Calculated properties

| compound | space group | case | functional | remark | result | observed |
|---|---|---|---|---|---|---|
| caesium auride | Pm-3m, cubic | at 4 GPa | rSCAN | - | computed minimum direct band gap 1.218 eV | - |
| CdSnO2 | Imma, orthorhombic | - | GW (G0W0 from HSE06) | - | computed minimum direct band gap 1.996 eV | - |
| MgCd3S2Se2 | R3m | +3% biaxial strain in the (0001) plane, other dimensions held | rMGGAC | - | computed minimum direct band gap 1.509 eV | - |
| Cu2CrSe4 | P-42m, tetragonal | - | rev-vdW-DF2 | doubtful: the gap is so narrow that the bands may be crossed or inverted | computed minimum direct band gap 0.122 eV | - |
| scheelite SrWO4 | I41/a | +3% uniaxial strain along [110], other dimensions held | r2SCAN | - | computed minimum direct band gap 4.813 eV | - |
| C26H17I2NO4 | P-1, triclinic | - | DD-r2SCANH | - | computed minimum direct band gap 5.220 eV | - |
| In3AlAs2Sb2 | P-4m2, tetragonal | ε_[100] = +1.2%, uniaxial | HSE06 | - | computed minimum direct band gap 0.501 eV | - |
| C2N2 | Pbca | - | RS-DDH | - | computed minimum direct band gap 8.580 eV | - |
| ilmenite-type zinc tin trioxide | - | +1% strain along [0001], no Poisson relaxation | PBE0@PBE | - | computed minimum direct band gap 4.100 eV | unstrained ZnSnO3 (R-3): optical gap 3.7 eV (at an unstated temperature, by optical absorption) |
| SnZnS2 | P3m1, trigonal | - | B1WC | doubtful | computed minimum direct band gap 0.935 eV | - |
| LuAlB2O6 | R-3, rhombohedral | +2.4% biaxial strain in (0001), no Poisson relaxation | HSE06 | - | computed minimum direct band gap 7.524 eV; median photon energy hν for optical transitions 13.59 eV; total energy per atom referenced to zero strain 16.54 meV/atom; mean in-plane normal stress in the tension-positive convention 11.51 GPa | - |
| C6H11NO2 | Pna2_1, orthorhombic | - | HSE06+D3 | - | computed minimum direct band gap 6.606 eV; harmonic mean of the directional hole effective masses 1.994 m₀ | - |
| LiCdI3 | C2/m, monoclinic | +1.6% strain along [100], no Poisson relaxation | HSE06+D3 | - | computed minimum direct band gap 3.657 eV | - |
| Ba4GaTaO8 | Cmmm, orthorhombic | - | HSE06 | - | computed minimum direct band gap 4.863 eV; median photon energy hν for optical transitions 10.23 eV | - |
| GaSiO3 | P-31m, trigonal | under +1.5% shear between [1-100] and [0001] | GW (G0W0 from HSE06) | - | computed minimum direct band gap 7.034 eV | - |
| YSeH | P-6m2, hexagonal | - | HSE06 | - | computed minimum direct band gap 2.752 eV; median photon energy hν for optical transitions 6.188 eV | - |